Computed values

When tetragonal Al4 Cu1 Pt1 [P4/mmm] (at a pressure of 6 GPa) is calculated with rev-vdW-DF2, the electronic density of states near the Fermi level (within about 0.2 eV) is 0.339 states/eV per atom. When tetragonal Ba1 Cu1 O4 Sn1 [I4mm] (at a pressure of 8 GPa) is calculated with GGA-PBE (remark: doubtful), the electronic density of states near the Fermi level (within about 0.2 eV) is 0.126 states/eV per atom. When orthorhombic Co1 Cu1 Sn2 [Pmn2<sub>1</sub>] is calculated with r²SCAN, the electronic density of states near the Fermi level (within about 0.2 eV) is 0.447 states/eV per atom. We ran GGA-PBE on Hf2InC MAX phase [P63/mmc] (+1.5% biaxial strain in the (0001) plane) and found that its electronic density of states near the Fermi level (within about 0.2 eV) is 0.252 states/eV per atom, its total energy per atom referenced to zero strain is 7.573 meV per atom and its direction-averaged in-plane stress σ<sub>ip</sub> (positive for tension) is 4.456 GPa. When rhombohedral B3 In1 Sb4 [R3m] is calculated with LDA (remark: doubtful), the electronic density of states near the Fermi level (within about 0.2 eV) is 0.285 states/eV per atom. When trigonal C3 Ge1 Si3 Sn1 [P3m1] (at a pressure of 1.5 GPa) is calculated with LDA, the electronic density of states near the Fermi level (within about 0.2 eV) is 0.224 states/eV per atom. We ran GGA-PBEsol on fluorite-type yttrium(II) hydride and found that its electronic density of states near the Fermi level (within about 0.2 eV) is 0.227 states/eV per atom, its ⟨v<sub>F</sub>⟩ is 6.314 10⁵ m/s, its polycrystalline shear modulus in the Voigt-Reuss-Hill approximation is 52.53 GPa, its E<sub>VRH</sub> is 131.3 GPa, its single-crystal elastic constant C11 is 132.3 GPa and its single-crystal elastic constant C12 is 64.86 GPa. Experiment gives it a shear modulus of 56.6 GPa (polycrystal, resonant ultrasound spectroscopy) and a Young's modulus of 139 GPa (polycrystal, resonant ultrasound spectroscopy). We ran MS2 on SnGeTe4 [P-3m1] (remark: doubtful) and found that its electronic density of states near the Fermi level (within about 0.2 eV) is 0.678 states/eV per atom. We ran LDA on hexagonal Mo1 Ru1 [P-6m2] (-0.8% biaxial strain parallel to (0001)) and found that its electronic density of states near the Fermi level (within about 0.2 eV) is 0.842 states/eV per atom, its ⟨v<sub>F</sub>⟩ is 5.451 10⁵ m/s, its total energy per atom referenced to zero strain is 3.895 meV per atom and its direction-averaged in-plane stress σ<sub>ip</sub> (positive for tension) is -5.790 GPa. We ran GGA-PBEsol on orthorhombic Au1 Co1 Ge1 Si1 [Pmn2<sub>1</sub>] (-3.6% biaxial (010) strain at constant perpendicular cell length) and found that its electronic density of states near the Fermi level (within about 0.2 eV) is 0.336 states/eV per atom, its total energy per atom referenced to zero strain is 44.79 meV per atom and its direction-averaged in-plane stress σ<sub>ip</sub> (positive for tension) is -14.76 GPa. When beta-cobalt metal is calculated with GGA-PBE, the electronic density of states near the Fermi level (within about 0.2 eV) is 1.089 states/eV per atom, the ⟨v<sub>F</sub>⟩ is 3.890 10⁵ m/s and the maximum spin magnetic moment on a single atom is 1.657 Bohr magnetons. In experiments on Co (cubic close-packed (fcc), nanocrystalline, Fm-3m), the ordered moment is 1.8 μB (film, 21.6 nm, for Co, 300 K, SQUID magnetometry). We ran GGA-PBE on cubic Zn3 Zr1 [Fm-3m] and found that its electronic density of states near the Fermi level (within about 0.2 eV) is 0.332 states/eV per atom, its ⟨v<sub>F</sub>⟩ is 5.161 10⁵ m/s, its polycrystalline shear modulus in the Voigt-Reuss-Hill approximation is 28.99 GPa, its E<sub>VRH</sub> is 79.12 GPa, its polycrystalline Poisson's ratio ν (Hill average) is 0.364 and its v<sub>L</sub> (polycrystal) is 4.331 km s⁻¹. We ran PBE+SOC on rhombohedral N2 Ti1 Zr1 [R-3m] (at a pressure of 20 GPa) and found that its electronic density of states near the Fermi level (within about 0.2 eV) is 0.364 states/eV per atom. When trigonal Mo1 S3 Ta1 Te1 [P3m1] is calculated with rev-vdW-DF2, the electronic density of states near the Fermi level (within about 0.2 eV) is 0.463 states/eV per atom. When CaCdSn2 [P4/mmm] is calculated with GGA-PBEsol, the electronic density of states near the Fermi level (within about 0.2 eV) is 0.454 states/eV per atom. We ran GGA-PBEsol on monoclinic Co4 Si4 V1 Zr1 [C2/m] (in the unit cell of Co<sub>4</sub>HfZrSi<sub>4</sub>) and found that its electronic density of states near the Fermi level (within about 0.2 eV) is 0.666 states/eV per atom, its spin polarisation in the vicinity of the Fermi level is 14.08 % and its maximum spin magnetic moment on a single atom is 0.911 Bohr magnetons.